antifluorite Na<sub>2</sub>S by r²SCAN => formation energy -1.27 eV/atom [experimental value: formation enthalpy = -88.2 kcal/mol]
Ta<sub>3</sub>B<sub>4</sub>C (P6<sub>3</sub>/mmc), compare: mixture by BEEF-vdW against the same mixture => BEEF-vdW energy relative to the mixture of competing phases 20 meV atom⁻¹
Li2C2O4 (P21/c) by HSE => theoretical minimum direct energy gap 5.30 eV
α-Si<sub>3</sub>N<sub>4</sub> by evGW0 => theoretical E<sub>gap</sub> 7.20 eV [experimental value: optical gap = 5.6 eV (powder, diffuse reflectance edge)]
BiB<sub>3</sub>O<sub>6</sub> (C2) by HSE06 with spin-orbit coupling => HSE06 conduction-band-edge Rashba constant 0.61 eV Å, fraction of the CBM spin texture along a single axis (HSE06) 49 %, overall proportion of CBM spin polarization along one axis from HSE06 49 %, HSE06 VBM valley splitting 0.000 meV, difference between the minimum direct gap and the fundamental gap (HSE06+SOC) 0.39 eV
FrAsS<sub>2</sub> (Cc) by HSE => theoretical minimum direct energy gap 3.50 eV
CaRh<sub>2</sub>SiB (Cmcm) by r²SCAN => theoretical E<sub>gap</sub> 0.00 eV
Cu<sub>2</sub>UO<sub>2</sub>(PO<sub>4</sub>)<sub>2</sub> (C2/m) by r²SCAN => degree of spin polarisation of a current flowing in the best direction 0.0 %, maximal altermagnetic spin-splitting energy 0.00 eV, avg. altermagnetic splitting ΔE<sub>avg</sub> 0.000 eV, energy by which the lowest altermagnetic ordering is favored over its best non-AM competitor -9.2 meV per magnetic atom